Simulation summary

r2SCAN+rVV10 predicts that Na2Se3Sn2 in P-3m1, #164 has a volume of 26.5 Å^3/atom.

r2SCAN+rVV10 predicts that LiMgPtSb in F-43m, #216 has a volume of 17.1 Å^3/atom.

r²SCAN predicts that Li4(SO4)S in C2 has a volume of 13.1 Å^3/atom.

r2SCAN+rVV10 gives LiRuSc2 in Fm-3m, #225 a volume of 17.2 Å^3/atom.

r²SCAN predicts that UWO6 in Fm-3m has a volume of 15.7 Å^3/atom.

r²SCAN gives BiIO2Sr in Cmcm, #63 a volume of 23.3 Å^3/atom. Measurements on it find a volume of 22.80 Å³/atom (diffraction).

r2SCAN+rVV10 predicts that Ag7Pt2 in P-3m1, #164 has a volume of 16.3 Å^3/atom.

r²SCAN gives AlB4W2 in Immm, #71 a volume of 9.5 Å^3/atom.

HSE06+D3 predicts that Cu4I2Te in P-3m1, #164 has a volume of 22.3 Å^3/atom.

r²SCAN gives NO4PSr3 in Cc, #9 a volume of 14.2 Å^3/atom.

r2SCAN+rVV10 predicts that Bi2Pd2Pt7Te6 in R3m, #160 has a volume of 22.4 Å^3/atom.

r²SCAN predicts that F4SnZn in P-1, #2 has a volume of 13.6 Å^3/atom.

r2SCAN+rVV10 predicts that ZrNF in Fmmm has a volume of 13.5 Å^3/atom.

r2SCAN+rVV10 gives ClH3O in R3m, #160 a volume of 10.8 Å^3/atom.

GGA-PBEsol gives CsNdTi2O6 in P4/mmm a volume of 15.7 Å^3/atom.

r2SCAN+rVV10 predicts that hexagonal lanthanum bromide has a volume of 30.9 Å^3/atom. Measurements on it find a volume of 30.98 Å³/atom (diffraction).

r²SCAN gives O9Si2V2 in P3m1, #156 a volume of 18.0 Å^3/atom.

r²SCAN gives AcRhZn in Pnma, #62 a volume of 22.2 Å^3/atom.

r2SCAN+rVV10 predicts that Bi2CsMgPt5 in P4/mmm, #123 has a volume of 22.9 Å^3/atom.

r²SCAN gives Dy5Pd2In in P4/mmm a volume of 25.1 Å^3/atom.

r2SCAN+rVV10 gives Na3DyCl6 in C2 a volume of 25.7 Å^3/atom. Experiment gives Na3DyCl6 (P21/c) a volume of 25.48 Å³/atom (293 K, diffraction).

r²SCAN predicts that Ca2CuErH2 in P4mm, #99 has a volume of 19.9 Å^3/atom.

r²SCAN predicts that cadmium selenate in Cmcm, #63 has a volume of 13.4 Å^3/atom.

r²SCAN predicts that CaLi6N4Th in P2/m, #10 has a volume of 10.6 Å^3/atom.

r2SCAN+rVV10 predicts that AgBr2K in P3m1, #156 has a volume of 32.3 Å^3/atom.

r2SCAN+rVV10 predicts that AlLiRe in P4/nmm, #129 has a volume of 15.1 Å^3/atom.

GGA-PBE gives ScPd2Ga in Fm-3m a volume of 16.3 Å^3/atom. As measured, it has a volume of 15.97 Å³/atom (diffraction).

r²SCAN gives BrEu2Ir2 in P-6m2, #187 a volume of 26.7 Å^3/atom.

r²SCAN predicts that CCd2NaTi2 in P-3m1, #164 has a volume of 17.8 Å^3/atom.

r2SCAN+rVV10 predicts that I2Li12Te5 in R-3m, #166 has a volume of 24.6 Å^3/atom.

r2SCAN+rVV10 predicts that GeRhTe in Pbca, #61 has a volume of 19.6 Å^3/atom.

GGA-PBEsol gives Ca2ErCu3 in Amm2 a volume of 22.2 Å^3/atom.